When the rutile GeO2 (100) surface (film thickness 11.1 Å) is calculated with PBE+D3(BJ), the ionization energy is 8.31 eV.

When the SnSb2S2Te2 (10-11) surface (R-3m) (film thickness 3.5 Å) is calculated with r2SCAN, the ionization energy is 4.60 eV.

We ran LAK on the MgCd3ZnTe5 (11-20) surface (R3m) (film thickness 4.5 Å) and found that its ionization energy is 5.62 eV.

When the rock-salt BaSe (110) surface (Fm-3m) (film thickness 11.6 Å) is calculated with PBE, the ionization energy is 3.75 eV. Experimentally, BaSe (cubic, Fm-3m) has an ionisation energy of 4.7 eV (298 K, photoelectric threshold).

When the In2GaP2As (010) surface (Imm2) (film thickness 6.1 Å) is calculated with r2SCAN, the ionization energy is 5.09 eV.

When a sheet of GaTeCl (Pnnm) (1 layer) is calculated with HSE06+D3(BJ)-ATM, the ionization energy is 7.14 eV.

When a neutral Al-on-Ga antisite (next to 1 Al and 3 Se) in a sheet of Al5Ga3Te4Se4 (supercell of 32 atoms) is calculated with PBEsol, the ionization energy is 5.15 eV.

When the NaNO2 (010) surface (Imm2) (film thickness 13.6 Å) is calculated with PBE0@PBE, the ionization energy is 7.95 eV.

We ran LDA on the La2SO6 (001) surface (C2/c) (film thickness 4.0 Å) and found that its ionization energy is 5.63 eV.

We ran PBE on the Li2HOI (001) surface (Pnma) (film thickness 13.2 Å) and found that its ionization energy is 5.78 eV.

When a freestanding sheet of 4H-SnS2 (4 layers thick) is calculated with PBE+D3(BJ) (remark: doubtful), the ionization energy is 6.61 eV. In experiments on SnS2 (P-3m1), the ionisation energy is 6.44 eV (single crystal, 300 K, slight surface contamination, possible band bending, XPS).

When the TlPbI3 (110) surface (Cmcm) (film thickness 4.4 Å) is calculated with r2SCAN, the ionization energy is 6.30 eV.

We ran PW91 on the rutile-type SiO2 (001) surface (film thickness 8.1 Å) and found that its ionization energy is 6.73 eV. In the lab, SiO2 (amorphous) shows an ionisation energy of 9.4 eV.

When the Hf2PtNiGe2 (11-20) surface (R3m) (film thickness 8.4 Å) is calculated with PBEsol, the ionization energy is 4.17 eV.

We ran RPBE on the SnO2 (100) surface (P42/nmc) (film thickness 10.8 Å) and found that its ionization energy is 6.51 eV. In the lab, SnO2 (rutile, P42/mnm) shows an ionisation energy of 8.5 eV.

We ran PBE on the diamond-cubic Ge (111) surface (Fd-3m) (H-terminated 13.3 Å slab) and found that its ionization energy is 4.47 eV.